First-principles data

tetragonal PtS, -1.5% uniaxial strain along [001]; GFN1-xTB (tight binding) (remark: doubtful: it relaxed to a cell whose proportions differ from the given one's by over 8%); energy relative to the unstrained cell: 1.037 meV/atom; uniaxial stress, positive in tension: -1.236 GPa
3C-CSi (space group F-43m), -1% uniaxial strain along [110]; GFN1-xTB (tight binding); mean electron mass: 0.43 m_e; vs measured: unstrained CSi (zincblende, F-43m): electron mass 0.31 m_e
cubic MgO4Zn3 (space group Pm-3m); rigid-ion Morse (force field); volume: 9 Å³/atom
cubic Ru2TiV (space group Fm-3m); DFT (PBE); volume: 14 Å³/atom
body-centered cubic Rb; optB88-vdW; volume: 71 Å³/atom; vs measured: volume 87.10 Å³/atom (5 K, diffraction)
TiTaW2 (space group P4mm); DFT (PBEsol); resistivity times mean free path, ρλ (mean over directions): 5.683 10⁻¹⁶ Ω m²; resistivity times mean free path, ρλ (in the basal plane): 5.159 10⁻¹⁶ Ω m²; resistivity times mean free path, ρλ (along c): 7.132 10⁻¹⁶ Ω m²; Poisson's ratio (Hill average): 0.346; longitudinal speed of sound in a polycrystal: 4.574 km/s; transverse speed of sound in a polycrystal: 2.217 km/s
trigonal CaCd2P2 (space group P-3m1), +1.2% biaxial strain in the (0001) plane; DFT (PBEsol); energy relative to the unstrained cell: 2.505 meV/atom; mean in-plane stress, positive in tension: 1.689 GPa
CsCl-type CdSr, +1.12% shear strain between [001] and [110]; RPBE; density of states within about 0.2 eV of the Fermi level: 0.670 states/eV per atom; mean Fermi velocity: 6.030 10⁵ m/s; energy relative to the unstrained cell: 0.269 meV/atom; shear stress: 0.239 GPa
rock-salt CdS (space group Fm-3m); DFT (PBEsol); energy relative to the wurtzite structure: 87.46 meV/atom
w-BN (space group P63mc), -2.4% biaxial strain in the (10-10) plane; DFT (PBEsol); volume: 6 Å³/atom; vs measured: unstrained BN (F-43m): volume 5.91 Å³/atom (diffraction)
rhombohedral MgSe3Si (space group R-3); PET-OMAD-S (machine-learned potential); bulk modulus: 67 GPa
alpha-Mg3Sb2, at 3 GPa; PBE+D4; calculated band gap: 0.2 eV; vs measured: Mg3Sb2 (P-3m1) at ambient pressure: band gap 0.82 eV (0 K)
tetragonal C2SiTi (space group P-4m2), on the lattice of GeSiC2; DFT-LDA; lowest optical phonon at the zone centre (negative if imaginary): 259.6 cm⁻¹
rocksalt NTi, +2.4% uniaxial strain along [111]; GFN1-xTB (tight binding); energy relative to the unstrained cell: 4.680 meV/atom; uniaxial stress, positive in tension: 6.242 GPa
breithauptite (NiSb), at 5 GPa; PET-OMat-S (machine-learned potential); volume: 17 Å³/atom; vs measured: NiSb (P63/mmc) at ambient pressure: volume 17.22 Å³/atom (diffraction)
CuAu-ordered AsGa2P (space group P-4m2), -2% biaxial strain in the (001) plane; DFT (PBEsol); lattice constant a: 3.844 Å; lattice constant c: 5.645 Å; density: 4.885 g/cm³; mean distance to the nearest neighbour: 2.369 Å; shortest distance from As to its first shell of neighbours: 2.415 Å; longest distance from As to its first shell of neighbours: 2.415 Å
fluorite CdF2, at 2.5 GPa; DFT (PBEsol); hole mass (harmonic mean over directions): 2.758 m_e; shear modulus (Hill average): 33.81 GPa; Young's modulus (Hill average): 92.82 GPa; elastic constant C11: 195.3 GPa; elastic constant C12: 84.99 GPa; vs measured: CdF2 (cubic, Fm-3m) at ambient pressure: C12 67 GPa; CdF2 (fluorite, Fm-3m) at ambient pressure: shear modulus 33.01 GPa (295 K, Hill average of single-crystal constants, ultrasonic pulse), C11 182.7 GPa (single crystal, 300 K, ultrasonic)
trigonal Al3N4Sc (space group P3m1); DFT (PBEsol); lattice constant a: 3.200 Å; lattice constant c: 10.24 Å; density: 3.327 g/cm³; mean distance to the nearest neighbour: 1.916 Å
hexagonal N3Ta2V (space group P-6m2), on the lattice of Ta2NbN3; r2SCAN meta-GGA; mean distance to the nearest neighbour: 2.213 Å; mean distance from the V site to its 6 nearest neighbours: 2.175 Å
VCoSn (space group F-43m), on the lattice of NbCoSn; DFT (PBEsol); mean distance to the nearest neighbour: 2.551 Å; mean distance from the V site to its 4 nearest neighbours: 2.551 Å
trigonal Ni2Ti3 (space group P-3m1); DFT (PBEsol); volume: 15 Å³/atom
tetragonal CdMgTe2 (space group P-4m2); LAK; hole mass (harmonic mean over directions): 0.349 m_e
tetragonal Mo2Ti (space group I4/mmm); DFT (PBE) (remark: doubtful); resistivity times mean free path, ρλ (along c): 14.68 10⁻¹⁶ Ω m²
φ-AgIn2 (space group I4/mcm); PET-MAD-S 1.6 (machine-learned potential); volume: 23 Å³/atom; vs measured: volume 22.17 Å³/atom (diffraction)